Calculated properties

PET-MAD-S 1.6 (machine-learned potential) predicts that Sc₃As₂S (Immm, no. 71) (ε_biax = -3% in the (100) plane) (remark: without LO-TO splitting) has a highest Γ-point phonon frequency of 313 1/cm.
r2SCAN+D4 gives Cs2Li4PSb (Pmm2) (remark: without LO-TO splitting) a highest Γ-point phonon frequency of 458 1/cm.
r2SCAN meta-GGA gives RbNa2H2F (I4/mmm) (remark: without LO-TO splitting) a highest Γ-point phonon frequency of 969 1/cm.
r2SCAN meta-GGA gives BaSi₂ (P4₃32, no. 212) (ε = +1.5% along [001], all other strain components zero) (remark: without LO-TO splitting) a highest Γ-point phonon frequency of 342 1/cm. When BaSi2 (orthorhombic, Pnma) is measured, the highest zone-centre phonon is 486 cm⁻¹ (film, Raman microscopy).
r2SCAN meta-GGA predicts that Mn₂N (P6₃/mmc, no. 194) (ε_biax = +3.6% in the (0001) plane) (remark: without LO-TO splitting) has a highest Γ-point phonon frequency of 541 1/cm.
DFT (PBEsol) gives InAl3Sb4 (R3m) (remark: without LO-TO splitting) a highest Γ-point phonon frequency of 320 1/cm.
HSE06 hybrid DFT gives Tl₃AsSe₃ (R3m, no. 160) (remark: without LO-TO splitting) a highest Γ-point phonon frequency of 249 1/cm.
rVV10 gives 1T-TiS2 (P-3m1) (+3.38% shear strain between [11-20] and [1-100]) (remark: without LO-TO splitting) a highest Γ-point phonon frequency of 349 1/cm.
DFT (PBEsol) predicts that Co₂GaAl (Fm-3m, no. 225) (remark: without LO-TO splitting) has a highest Γ-point phonon frequency of 343 1/cm.
SevenNet-l3i5 (machine-learned potential) gives Ba2MnTeO6 (Fm-3m) (remark: not the ground state; without LO-TO splitting) a highest Γ-point phonon frequency of 631 1/cm.
DFT (PBEsol) gives TaFePtPd (I-4m2, no. 119) (ε_biax = +2% in the (001) plane) (remark: without LO-TO splitting) a highest Γ-point phonon frequency of 188 1/cm.
PET-OMat-S (machine-learned potential) gives Pb₃S₂BrCl (Cm, no. 8) (remark: without LO-TO splitting) a highest Γ-point phonon frequency of 225 1/cm.
r2SCAN meta-GGA gives PbO2 (C2/m) (+2% uniaxial strain along [010]) (remark: without LO-TO splitting) a highest Γ-point phonon frequency of 635 1/cm. In experiments on unstrained PbO2 (P42/mnm), the highest zone-centre phonon is 653 cm⁻¹ (Raman).
MACE-MPA-0 (machine-learned potential) gives Nb₂Fe (P-3m1, no. 164) (lattice parameters set to Nb₂Ru values) (remark: without LO-TO splitting) a highest Γ-point phonon frequency of 222 1/cm.
PET-OMat-S (machine-learned potential) predicts that Au₃Cu₂In (P-6m2, no. 187) (lattice parameters set to Au₃Ag₂In values) (remark: without LO-TO splitting) has a highest Γ-point phonon frequency of 146 1/cm.
DFT (PBEsol) gives FeMn (Pm-3m, no. 221) (remark: without LO-TO splitting) a highest Γ-point phonon frequency of 260 1/cm.